- KTlSi (space group P-6m2): PET-MAD-S 1.6 (machine-learned potential) minimum optical phonon frequency ω_min at the Γ point (imaginary modes negative) 27.41 cm⁻¹
- Ag2InBS4 (space group I-4, no. 82), +2% biaxial strain parallel to (001): rMS-RPBEl cell volume per atom 20.9 Å³ per atom
- wurtzite BeSe, +1.5% biaxial strain parallel to (11-20): r²SCAN lattice parameter along the a axis 3.678 Å, c 6.100 Å, density 4.134 g/cc, average nearest-neighbor distance 2.244 Å, shortest Se nearest-neighbour distance 2.244 Å, longest Se bond length in the first coordination shell 2.276 Å; vs observed: unstrained BeSe (sphalerite, F-43m): density = 4.315 g/cm³
- In4PNSb2 (space group Amm2, no. 38): AM05 cell volume per atom 27.3 Å³ per atom
- PtRu3 (space group Pm-3m, no. 221): r²SCAN density 14.88 g/cc, average nearest-neighbor distance 2.699 Å, lattice parameter along the a axis 3.817 Å, average nearest-neighbor distance at the 12-coordinate Ru site 2.699 Å
- NaMgTeI (space group P3m1, no. 156): GGA-PBEsol conduction-band effective mass 0.19 m0
- In2Ga3P2As3 (space group Imm2): HSE cell volume per atom 24.0 Å³ per atom
- NiCu3Al2 (space group P-3m1): EAM (force field) (remark: without LO-TO splitting) maximum zone-center phonon frequency (no LO-TO splitting) 280 cm⁻¹
- Al7As4Sb3 (space group R3m): HSE theoretical Eg 1.24 eV; vs observed: Al7As4Sb3 (alloy, F-43m): band gap = 1.64 eV (film, photocurrent spectrum)
- Zn2LaPtGa (space group I4mm, no. 107): GGA-PBEsol density of states within about 0.2 eV of the Fermi energy 0.626 states/eV per atom, isotropically averaged Drude plasma energy 5.186 eV, free-carrier plasma energy in the ab plane 5.269 eV, free-carrier plasma energy in the c direction 5.016 eV, bulk resistivity × MFP, directional mean 10.81 10⁻¹⁶ Ω m², bulk resistivity × MFP, basal plane 10.14 10⁻¹⁶ Ω m²
- ordered Ti2In0.5Al0.5C (space group P-6m2, no. 187): GGA-PBEsol formation enthalpy -0.76 eV atom⁻¹
- ZrTi2NbN4 (space group R3m, no. 160), at the lattice parameters of ZrTi2VN4: DFT-LDA density of states within about 0.2 eV of the Fermi energy 0.372 states/eV per atom
- Cs2AgBiBr6 (space group Fm-3m, no. 225): GW (G0W0@r2SCAN) theoretical Eg 2.68 eV; vs observed: band gap = 1.95 eV (double perovskite, single crystal, indirect)
- AgCuIn2S4 (space group I-42m, no. 121): GGA-PBEsol cell volume per atom 22.2 Å³ per atom
- Hf2N2AtBr (space group C2/c, no. 15): vdW-DF2 hole effective mass (harmonic mean over directions) 0.488 m0, ΔH_mix relative to HfNAt (Pmmn) and HfNBr (Pmmn) -7.817 meV per atom
- K2Mg2PBi (space group P4mm, no. 99): r²SCAN minimum optical phonon frequency ω_min at the Γ point (imaginary modes negative) 80.35 cm⁻¹, average κL at room temperature 2.352 W/m·K, κ_lat ⊥ c at room temperature 2.974 W/m·K, c-axis κ_lat at room temperature 1.108 W/m·K, Tr(κL)/3 at room temperature with zero isotopic mass variance 2.369 W/m·K
- RbLiO (space group F-43m, no. 216): SevenNet-0 (machine-learned potential) minimum optical phonon frequency ω_min at the Γ point (imaginary modes negative) -151.7 cm⁻¹
- Zr2CN4 (space group P-3m1): HSE density 4.770 g/cc, average nearest-neighbor distance 1.723 Å, lattice parameter along the a axis 3.544 Å, average nearest-neighbor distance at the 4-coordinate Zr site 2.115 Å
- ZrAgGe2 (space group P4/nmm, no. 129): r²SCAN formation enthalpy -0.39 eV atom⁻¹
- TaIrSi (space group F-43m, no. 216), -2.25% biaxial strain parallel to (001): WC theoretical lowest direct bandgap 1.118 eV
- HfZnCuAl (space group F-43m, no. 216): GGA-PBEsol bulk resistivity at room temperature 21.3 micro-ohm cm
- CsSrCO3F (space group P-6m2, no. 187), +1.5% biaxial strain parallel to (11-20): r2SCAN+D3(BJ)-ATM cell volume per atom 17.8 Å³ per atom
- φ-AgIn2 (space group I4/mcm), -1.5% biaxial strain in the (110) plane: r²SCAN theoretical Eg 0.00 eV; vs observed: unstrained AgIn2 (C16, I4/mcm): band gap = 0 eV (a metal, no gap)
- V2Pd (space group P4/nmm, no. 129), pressurized to 6 GPa: r²SCAN (remark: without LO-TO splitting) maximum zone-center phonon frequency (no LO-TO splitting) 346 cm⁻¹